Calculated properties

compound, symmetry, functional, volume [Å³/atom], measured
ZrSn2S6, C2/m, r2SCAN+D3(BJ), 23.1, -
AlBP2, #115, r²SCAN, 15.9, -
ScNbO4, #88, MACE-MPA-0 (machine-learned potential), 11.4, -
ordered Zr0.5Ti0.5NCl, #10, PBE+D3(BJ), 15.9, -
ordered Ge0.75Si0.25, #115, GGA-PBEsol, 22.0, -
Sb2PS2, C2/m, PET-OMAD-S (machine-learned potential), 22.3, -
CoAuCuIn, #216, MACE-MPA-0 (machine-learned potential), 15.4, -
tetragonal SrTiO3, -, GGA-PBE, 12.1, volume = 11.84 Å³/atom (diffraction)
ordered In0.5Ga0.5P0.5As0.5, #156, GGA-PBE, 25.1, -
ordered Si0.625Ge0.375, #215, PET-OMAD-S (machine-learned potential), 20.9, -
orthorhombic GeS, -, rev-vdW-DF2, 20.9, volume = 20.54 Å³/atom (diffraction)
Al5GaN4AsP, P3, r²SCAN, 13.7, -
Ti2NbN3, Immm, PET-OMat-S (machine-learned potential), 10.1, -
Sc3BiO6, #146, MACE-MPA-0 (machine-learned potential), 13.1, -
zabuyelite (Li2CO3), C2/c, MACE-MPA-0 (machine-learned potential), 10.2, volume = 9.74 Å³/atom (diffraction)
Ga2AlAs3, Cc, MACE-MPA-0 (machine-learned potential), 23.6, -